Calculated properties

## GdI3 (C2/m)
r²SCAN+rVV10 results
shear modulus μ: 6 GPa
modulus of elasticity: 16 GPa

## tetragonal VFe6Ge (No. 123)
r²SCAN results
shear modulus μ: 59 GPa
modulus of elasticity: 154 GPa

## rhombohedral CrGeS3 (No. 148)
r²SCAN+rVV10 results
shear modulus μ: 26 GPa
modulus of elasticity: 64 GPa

## orthorhombic Y3Ni4As4 (No. 71)
r²SCAN results
shear modulus μ: 66 GPa
modulus of elasticity: 168 GPa

## monoclinic Ca7PbHf12O32 (No. 8)
r²SCAN results
shear modulus μ: 52 GPa
modulus of elasticity: 137 GPa

## hexagonal Zn4InGaO7 (No. 194)
r²SCAN results
shear modulus μ: 53 GPa
modulus of elasticity: 144 GPa

## monoclinic Li2NiO3 (No. 12)
r²SCAN+U+rVV10 results
shear modulus μ: 96 GPa
modulus of elasticity: 233 GPa

## tetragonal CuCdF4 (No. 140)
r²SCAN+U results
shear modulus μ: 36 GPa
modulus of elasticity: 98 GPa

## orthorhombic Y2Co2NiB6 (No. 65)
r²SCAN results
shear modulus μ: 153 GPa
modulus of elasticity: 367 GPa

## orthorhombic Ti5MnCo6 (No. 71)
r²SCAN results
shear modulus μ: 97 GPa
modulus of elasticity: 243 GPa

## RbTa(PO4)2 (C2/m)
r²SCAN results
shear modulus μ: 17 GPa
modulus of elasticity: 42 GPa

## orthorhombic V3CrIr4 (No. 65)
r²SCAN results
shear modulus μ: 130 GPa
modulus of elasticity: 334 GPa

## TiO2-II (Pbcn)
r²SCAN+rVV10 results
shear modulus μ: 96 GPa
modulus of elasticity: 253 GPa
experiment: TiO2 (rutile, P42/mnm): shear modulus = 111 GPa, Young's modulus = 290 GPa

## hexagonal PbNi6Mn2Te3O18 (No. 176)
r²SCAN+U results
shear modulus μ: 75 GPa
modulus of elasticity: 195 GPa

## rock salt YS
r²SCAN+rVV10 results
shear modulus μ: 50 GPa
modulus of elasticity: 129 GPa
experiment: shear modulus = 48.88 GPa (NaCl type, polycrystal), Young's modulus = 125.5 GPa (single crystal, isotropic average of ultrasonic single-crystal elastic constants)

## tetragonal LuCu2O4 (No. 88)
r²SCAN results
shear modulus μ: 76 GPa
modulus of elasticity: 200 GPa

## orthorhombic SrCu2Ga3 (No. 63)
r²SCAN+rVV10 results
shear modulus μ: 52 GPa
modulus of elasticity: 128 GPa

## monoclinic Y5Al3C4 (No. 12)
r²SCAN results
shear modulus μ: 55 GPa
modulus of elasticity: 137 GPa

## orthorhombic BaPtSi2 (No. 59)
r²SCAN results
shear modulus μ: 31 GPa
modulus of elasticity: 81 GPa

## BaY2Se3 (P-3m1)
r²SCAN+rVV10 results
shear modulus μ: 35 GPa
modulus of elasticity: 90 GPa

## orthorhombic Y2Co2Al (No. 71)
r²SCAN+rVV10 results
shear modulus μ: 32 GPa
modulus of elasticity: 86 GPa

## BaSm5Al3Si9ON20 (P1)
r²SCAN results
shear modulus μ: 100 GPa
modulus of elasticity: 250 GPa

## CaAl3 (P63/mmc)
r²SCAN results
shear modulus μ: 36 GPa
modulus of elasticity: 92 GPa

## hexagonal NbS (No. 187)
r²SCAN results
shear modulus μ: 106 GPa
modulus of elasticity: 267 GPa